| crystal | space group | case | theory | remark | highest zone-center phonon frequency [cm⁻¹] | measured |
|---|---|---|---|---|---|---|
| GaInSc₂Se₆ | P6̄m2 | - | MACE-MPA-0 (machine-learned potential) | without LO-TO splitting | 252 | - |
| MoNi2Cu | P-6m2 | - | PET-OMat-S (machine-learned potential) | without LO-TO splitting | 274 | - |
| ordered Si₀.₆₂₅Ge₀.₃₇₅ | P4̄3m | -2.25% uniaxial strain along [110], other dimensions held | DFT (r2SCAN) | without LO-TO splitting | 490 | - |
| NbTaRb₂O₆ | Pm | - | MACE-MPA-0+D3(BJ) (machine-learned potential) | without LO-TO splitting | 824 | - |
| Sn₃NbS₈ | R3̄m | - | DFT (r2SCAN) | without LO-TO splitting | 342 | - |
| zincblende Sn₀.₅Ge₀.₅ | - | - | DFT-LDA | without LO-TO splitting | 239 | - |
| CuAu-type In₀.₅Ga₀.₅As | - | at 4.5 GPa | PET-MAD-S 1.6 (machine-learned potential) | without LO-TO splitting | 258 | - |
| hexagonal-diamond germanium | - | +3% uniaxial strain along [11-20], other dimensions held | GFN1-xTB (tight binding) | without LO-TO splitting | 220 | unstrained Ge (4-layer polytype, P63/mmc): highest zone-centre phonon = 299 cm⁻¹ (powder, Raman) |
| H₂FeO₂ | - | 2D sheet, +1% biaxial strain in its plane | DFT-LDA | without LO-TO splitting | 3586 | - |
| hcp cobalt | - | +2.4% biaxial strain in the (0001) plane | DFT (r2SCAN) | doubtful: the result may have an error that comes from the set-up or the analysis; without LO-TO splitting | 123 | - |
| ordered Mg₀.₅Zn₀.₅O | P4̄m2 | +1.2% biaxial strain in the (100) plane | rigid-ion Morse (force field) | without LO-TO splitting | 598 | - |
| Sc₃HfN₄ | Pm3̄m | +1.5% uniaxial strain along [001] | MACE-MPA-0 (machine-learned potential) | without LO-TO splitting | 504 | - |
| VTaN₂ | P3m1 | - | PET-OMAD-S (machine-learned potential) | without LO-TO splitting | 672 | - |
| ordered Bi₂Se₁.₅Te₁.₅ | Pm | - | MACE-MPA-0+D3(BJ) (machine-learned potential) | without LO-TO splitting | 174 | Bi2Se1.5Te1.5 (alloy, rhombohedral tetradymite, mixed Se/Te outer layers, R-3m): highest zone-centre phonon = 160.6 cm⁻¹ (Raman spectroscopy) |
| SnZrO₄ | Cmmm | -2% biaxial strain in the (010) plane | DFT (PBEsol) | without LO-TO splitting | 792 | - |
| Zn₄BaSi₃ | P4/mmm | - | r2SCAN+rVV10 | without LO-TO splitting | 355 | - |
| 1T-HfS2 | P-3m1 | +1.6% biaxial strain in the (0001) plane, other dimensions held | PBE+D3(BJ) | without LO-TO splitting | 323 | unstrained HfS2 (P-3m1): highest zone-centre phonon = 336 cm⁻¹ (single crystal, Raman scattering) |
| LiBiPb2O6 | R3 | - | MACE-MPA-0 (machine-learned potential) | without LO-TO splitting | 567 | - |
| Ti₃VSi₂Ge₂ | Pmmm | - | DFT (PBEsol) | without LO-TO splitting | 395 | - |
| CuPt-ordered In₀.₅Ga₀.₅Sb | - | at 4 GPa | PET-OMAD-S+D3(BJ) (machine-learned potential) | without LO-TO splitting | 232 | - |
| manganese(II) bromide | - | 2D sheet, +0.5% biaxial strain in its plane | MACE-MPA-0 (machine-learned potential) | without LO-TO splitting | 212 | - |
| AuAg₂Br₃ | P3̄m1 | - | PET-OMat-S (machine-learned potential) | without LO-TO splitting | 118 | - |
| Ag2PdGeO4 | I-4m2 | - | SevenNet-l3i5 (machine-learned potential) | without LO-TO splitting | 611 | - |
| nickel monoaluminide | P2₁3 | on the lattice of PtAl | PET-OMAD-S (machine-learned potential) | without LO-TO splitting | 282 | - |
| AuYNa₂F₆ | Fm3̄m | - | PET-MAD-S 1.6 (machine-learned potential) | without LO-TO splitting | 538 | - |
| zirconium nitride | Fm3̄m | on the lattice of NbN | PET-MAD-S 1.6 (machine-learned potential) | without LO-TO splitting | 581 | - |
| NbTl₃Se₄ | I4̄3m | on the lattice of Tl3VSe4 | DFT (PBE) | without LO-TO splitting | 306 | - |
| ordered CdS₀.₅Se₀.₅ | P4̄m2 | -3% biaxial strain in the (001) plane | Stillinger-Weber (force field) | without LO-TO splitting | 371 | - |
| ScIn3N4 | Pm-3m | -3% biaxial strain in the (001) plane | MACE-MPA-0+D3(BJ) (machine-learned potential) | without LO-TO splitting | 527 | - |
| molybdenum diselenide | - | 2D sheet, +2.4% uniaxial strain in its plane, at right angles to a shortest lattice vector | DFT-LDA | without LO-TO splitting | 356 | - |
| HgMg₂Ba₃B₃O₉F₃ | R3 | - | SevenNet-0 (machine-learned potential) | without LO-TO splitting | 1266 | - |
| ordered WSe₁.₅S₀.₅ | - | 2D sheet, -2% biaxial strain in its plane | Stillinger-Weber (force field) | without LO-TO splitting | 456 | - |